Calculated properties

When SrCaO2 in R-3m ((0001) biaxial strain, ε = +1%) is calculated with HSE06, the calculated smallest direct gap is 5.193 eV, the hole mass (harmonic mean over directions) is 0.925 m_e, the energy relative to the unstrained cell is 1.981 meV/atom and the mean in-plane stress, positive in tension is 2.040 GPa.
When InAl5Sb6 in Pm ((001) biaxial strain, ε = -0.5%) is calculated with PBEsol, the calculated smallest direct gap is 1.034 eV.
When BSeS in P-1 is calculated with DD-RSH-CAM, the calculated smallest direct gap is 3.615 eV.
We ran HSE06+D3(BJ) on C2H4N2Se2 in P21/c and found that its calculated smallest direct gap is 2.668 eV and its hole mass (harmonic mean over directions) is 1.234 m_e.
We ran GW (G0W0 from PBEsol) on Mg2CdZnTe4 in Cm (-0.5% [001] uniaxial strain) and found that its calculated smallest direct gap is 2.307 eV.
We ran HSE06 on Ga3BP4 in I-42m (under an applied pressure of 3 GPa) and found that its calculated smallest direct gap is 1.894 eV.
We ran DSH on α-UH2O4 ((100) biaxial strain, ε = +1%) and found that its calculated smallest direct gap is 6.046 eV.
When Si4GeSn3 in P3m1 ((0001) biaxial strain, ε = -0.8%) is calculated with r2SCAN+D3(BJ) (remark: doubtful: the gap is so narrow that the bands may be crossed or inverted), the calculated smallest direct gap is 0.027 eV.
We ran r2SCAN0 on tristrontium tungstate (Sr3WO6) in C2/m ((010) biaxial strain, ε = +1%) and found that its calculated smallest direct gap is 5.656 eV.
When PbSnSe2 in P21/m is calculated with rev-vdW-DF2, the calculated smallest direct gap is 0.612 eV.
When Ba3Ti2O7 in Imm2 ((010)-plane biaxial strain: -3%, cell clamped out of plane) is calculated with LDA+U, the calculated smallest direct gap is 2.435 eV.
We ran PBEsol0 on Zr2Sn2PtSe10 in P3m1 and found that its calculated smallest direct gap is 2.055 eV.
We ran WC on InGaS3 in P61 ((0001) biaxial strain, ε = -1%) and found that its calculated smallest direct gap is 2.052 eV. In the lab, unstrained InGaS3 (P61) shows a band gap of 2.73 eV (imaging spectroscopic ellipsometry).
When elemental selenium (Se) in C2221 (+0.5% [100] uniaxial strain) is calculated with rev-vdW-DF2, the calculated smallest direct gap is 1.257 eV. In experiments on unstrained Se (P3221), the smallest direct gap is 1.95 eV (at an unstated temperature).
We ran GLLB-SC on Cu4ScInAl2S4Se4 in C2 ((100) biaxial strain, ε = +2%) and found that its calculated smallest direct gap is 2.183 eV.
We ran HSE06 on InSbF6 in R-3 (remark: doubtful: two programs disagree under PBEsol) and found that its calculated smallest direct gap is 4.700 eV.
We ran HSE06 on CoSeCl in C2/m and found that its calculated smallest direct gap is 2.433 eV.
We ran HSE06 on MgHgS2 in C2/c and found that its calculated smallest direct gap is 3.067 eV.
We ran PBEsol on In2AlN3 in P-3m1 and found that its calculated smallest direct gap is 1.175 eV.
We ran HSEsol on Co4P4Se3S in R3 and found that its calculated smallest direct gap is 2.106 eV and its hole mass (harmonic mean over directions) is 0.314 m_e.
When orthorhombic CaZrO3 in Pnma (+1.6% uniaxial strain along [010]) is calculated with HSE06, the calculated smallest direct gap is 5.612 eV and the median energy of the optical transitions is 9.881 eV.
When In5AlAs4Sb2 in P3m1 is calculated with r2SCANh, the calculated smallest direct gap is 0.260 eV.
When C20H8S2 in P21/c (under an applied pressure of 4 GPa) is calculated with DSH, the calculated smallest direct gap is 3.238 eV.
When TiSiC2 in P63mc (+1.2% shear strain between [0001] and [11-20]) is calculated with HSE06, the calculated smallest direct gap is 1.886 eV.
When O3-NaScO2 (strained +6.75% in shear between [0001] and [1-100]) is calculated with DD-RSH-CAM, the calculated smallest direct gap is 8.092 eV and the median energy of the optical transitions is 12.14 eV.
When BaSrP2F10 in Imm2 (using the BaSrB2F10 cell parameters) is calculated with HSE06, the calculated smallest direct gap is 5.854 eV.
When C20H10N4S2 in P-1 (under an applied pressure of 3 GPa) is calculated with HSE06+D3(BJ), the calculated smallest direct gap is 1.280 eV.
When KLiCd3O4 in Cm (using the KLiZn3O4 cell parameters) is calculated with HSE06, the calculated smallest direct gap is 2.180 eV.
When Sc2InAlN4 in Cm is calculated with LDA, the calculated smallest direct gap is 1.502 eV.
When As2S2Se in R-3m (using the Sc2S2Se cell parameters) is calculated with HLE17, the calculated smallest direct gap is 1.007 eV.
We ran HSE06@PBE on AlBN2 in P-4m2 ((110)-plane biaxial strain: +3%, cell clamped out of plane) and found that its calculated smallest direct gap is 4.466 eV.
We ran PBEsol+SOC on CsCuF6 in R-3 (remark: doubtful: the cell may not be fully relaxed) and found that its calculated smallest direct gap is 0.966 eV.